Young's modulus: theory against experiment

Lu (P63/mmc): expt.: 68.6 GPa (CRC handbook value) | calculated: DFT-LDA 92.5 GPa; hybrid DFT (HSE06) 89.4 GPa; DFT (PBE) 78.5 GPa
BN (P63/mmc): expt.: 85.495 GPa (hexagonal, ceramic, 298 K, hot-pressed, parallel to pressing); 33.73 GPa (α, ceramic, 298 K, hot-pressed, perpendicular to pressing direction); 85.5 GPa (hexagonal, ceramic, 298 K, hot-pressed, parallel to pressing direction); 84 GPa (h-BN, ceramic, 298 K) | calculated: rVV10 220.6 GPa; DFT-LDA 248.2 GPa; DFT (r2SCAN) 224 GPa
LaNi5 (P6/mmm): expt.: 162.8 GPa (0 K, resonant ultrasound) | calculated: DFT-LDA 179 GPa
ThMn12-type TiBe12: expt.: 294.9 GPa (polycrystal, nanoindentation); 282 GPa (D2b) | calculated: PBE0 329 GPa; hybrid DFT (HSE06) 323 GPa; DFT (PBE) 298 GPa
spinel ZnGa2O4 (Fd-3m): expt.: 227 GPa (polycrystal) | calculated: DFT (PBEsol) 214.6 GPa; DFT (PBE) 202 GPa; DFT (r2SCAN) 228 GPa
green phase BaY2CuO5: expt.: 213 GPa | calculated: DFT (r2SCAN) 180 GPa
Ca3Ga2Ge3O12 garnet: expt.: 186 GPa (garnet, single crystal, average from measured elastic constants, Brillouin scattering) | calculated: DFT (r2SCAN) 206 GPa; DFT (PBEsol) 191 GPa
LiH (Fm-3m): expt.: 77.6 GPa (polycrystal, 298 K, 7Li isotope, ultrasound); 79.3 GPa (polycrystal, 298 K, 7Li isotope, Voigt average of single-crystal constants, ultrasound); 76 GPa (polycrystal, 298 K, 7Li isotope, ultrasound) | calculated: DFT-LDA 104.9 GPa; hybrid DFT (HSE06) 96.5 GPa; DFT (PBE) 92 GPa
dhcp La (P63/mmc): expt.: 38.4 GPa (hexagonal, 298 K) | calculated: DFT-LDA 49.9 GPa; hybrid DFT (HSE06) 36.4 GPa; DFT (r2SCAN) 31 GPa
chalcopyrite CuInSe2 (I-42d): expt.: 68.8 GPa (chalcopyrite, ultrasound) | calculated: hybrid DFT (HSE06) 62.4 GPa; PBE0 63.1 GPa; DFT (PBEsol) 60.29 GPa
pyrite FeS2: expt.: 299.9 GPa (pyrite); 286.8 GPa (pyrite, 298 K, average value) | calculated: DFT (PBEsol) 356.6 GPa; DFT (r2SCAN) 331.4 GPa; hybrid DFT (HSE06) 309 GPa
scheelite CaWO4: expt.: 96 GPa | calculated: DFT (r2SCAN) 99.9 GPa; hybrid DFT (HSE06) 92.8 GPa; PBE0 93.6 GPa